Computed values

Formula, Symmetry, Case, observed, Functional, Remark, Result
Al3P2As, P3m1, "Si substituting for As, 1 in 4", -, HSE06, doubtful, computed largest energy gap near the Fermi level 1.262 eV
TeO3, -, "Cl substituting for O in a sheet, 1 in 24", -, HSEsol, -, computed largest energy gap near the Fermi level 3.746 eV; computed energy separation between the highest filled and lowest empty states 0.000 eV
monoclinic Bi2ScS4Br, C2/m, "neutral S-on-Bi antisite defect, supercell of 48 atoms", -, HSE06, -, computed largest energy gap near the Fermi level 0.921 eV; computed energy separation between the highest filled and lowest empty states 0.921 eV; total spin magnetic moment of the cell 1 μ_B; maximum spin magnetic moment on a single atom 0.206 μ_B
YI3, -, "neutral I monovacancy (2-fold site) in a sheet, supercell of 32 atoms", -, HSE06, -, computed largest energy gap near the Fermi level 1.902 eV; total spin magnetic moment of the cell 1 μ_B; maximum spin magnetic moment on a single atom 0.240 μ_B
rhombohedral GaS, R-3m, "Cr atom occupying a S lattice site, x_Cr = 12.5%", "GaS (3-layer polytype, R-3m): band gap = 2.55 eV (film, room-temperature photoluminescence)", HSE06, -, computed largest energy gap near the Fermi level 0.375 eV; computed energy separation between the highest filled and lowest empty states 0.000 eV; total spin magnetic moment of the cell 4 μ_B; maximum spin magnetic moment on a single atom 3.993 μ_B
YHBrI, P-6m2, -, -, HSE06+D3(BJ), -, computed largest energy gap near the Fermi level 3.940 eV; computed energy separation between the highest filled and lowest empty states 3.940 eV
HgZn5Se3Te3, P3m1, "neutral Se-on-Zn antisite (site 3 of 5), 36-atom cell", -, HSE06, -, computed largest energy gap near the Fermi level 1.083 eV; computed energy separation between the highest filled and lowest empty states 1.083 eV
triclinic KSO4, P-1, "neutral O monovacancy (site 3 of 4), supercell of 24 atoms", -, HSE06, doubtful: it relaxed to a cell whose proportions differ from the given one's by over 8%, computed largest energy gap near the Fermi level 5.773 eV; computed energy separation between the highest filled and lowest empty states 5.773 eV
monoclinic Al2Ga4P3As3, Pm, "neutral P-on-As antisite defect (site 2 of 3), supercell of 24 atoms", -, HSE06, -, computed largest energy gap near the Fermi level 1.990 eV; computed energy separation between the highest filled and lowest empty states 1.990 eV
cubic AlPtHfLi, F-43m, "neutral Pt monovacancy, supercell of 32 atoms", -, MN15-L, -, computed largest energy gap near the Fermi level 0.731 eV; computed energy separation between the highest filled and lowest empty states 0.731 eV
trigonal Al3Sc2YN6, P-3m1, "P atom occupying a N lattice site (next to 6 Al), 1/24 substitution", -, PBE0, -, computed largest energy gap near the Fermi level 1.250 eV; computed energy separation between the highest filled and lowest empty states 1.250 eV
scrutinyite (PbO2), -, "Se atom occupying a Pb lattice site, 1/8 substitution", "undoped PbO2 (β, P42/mnm): optical gap = 1.7 eV", PBEsol, -, computed largest energy gap near the Fermi level 0.661 eV; computed energy separation between the highest filled and lowest empty states 0.661 eV
tetragonal ScMgNO, P4/mmm, "neutral N monovacancy, supercell of 32 atoms", -, HSE06, -, computed largest energy gap near the Fermi level 1.113 eV; computed energy separation between the highest filled and lowest empty states 0.000 eV
wolframite-type MoNiO4, -, "N atom occupying an O lattice site (next to 1 Mo and 2 Ni), 1/16 substitution", "undoped MoNiO4 (P2/c): band gap = 1.7 eV (polycrystal, 295 K, optical reflectance edge)", HSE06, not the ground state, computed largest energy gap near the Fermi level 1.505 eV; computed energy separation between the highest filled and lowest empty states 0.535 eV; total spin magnetic moment of the cell 7 μ_B; maximum spin magnetic moment on a single atom 1.696 μ_B
CaTiO3, Imma, "As substituting for O (4-fold site), 1 in 24", "undoped CaTiO3 (orthorhombic, Pnma): band gap = 3.6 eV", r2SCANh, -, computed largest energy gap near the Fermi level 1.495 eV; computed energy separation between the highest filled and lowest empty states 1.495 eV; total spin magnetic moment of the cell 1 μ_B; maximum spin magnetic moment on a single atom 0.386 μ_B
monoclinic Nb2AlScO8, Cm, "Se atom occupying an O lattice site (site 5 of 8), 1/32 substitution", -, DD-r2SCANH, -, computed largest energy gap near the Fermi level 3.677 eV; computed energy separation between the highest filled and lowest empty states 3.677 eV
Ca6PtO8, Fm-3m, "S substituting for O (6-fold site), 1 in 32", -, DD-r2SCANH, -, computed largest energy gap near the Fermi level 4.607 eV; computed energy separation between the highest filled and lowest empty states 4.607 eV
cubic YbCsBr3, Pm-3m, -, -, PBEsol, doubtful: two programs disagree under PBEsol, computed largest energy gap near the Fermi level 0.539 eV; computed energy separation between the highest filled and lowest empty states 0.539 eV
rhombohedral PdCa4O6, R-3c, "Mg atom occupying a Ca lattice site (6-fold site), 1/16 substitution", -, HSE06, -, computed largest energy gap near the Fermi level 3.667 eV; computed energy separation between the highest filled and lowest empty states 3.667 eV
MgCd5HgTe7, P1, -, -, HSE06, -, computed largest energy gap near the Fermi level 1.456 eV; computed energy separation between the highest filled and lowest empty states 1.456 eV
MgCd3Te4, Pm, "In substituting for Cd (site 3 of 3), 1 in 12", -, HSE06, -, computed largest energy gap near the Fermi level 1.218 eV; maximum spin magnetic moment on a single atom 0.160 μ_B
rhombohedral Al3Ga2P2Sb3, R3m, -, -, MN12-SX, -, computed largest energy gap near the Fermi level 1.050 eV; computed energy separation between the highest filled and lowest empty states 1.050 eV
orthorhombic Ni3Rb2S4, Fmmm, -, -, HSEsol, -, computed largest energy gap near the Fermi level 2.198 eV; computed energy separation between the highest filled and lowest empty states 2.198 eV
orthorhombic HgMg3S4, Cmmm, "As atom occupying a S lattice site (next to 2 Hg and 4 Mg), 1/16 substitution", -, LDA, doubtful, computed largest energy gap near the Fermi level 0.307 eV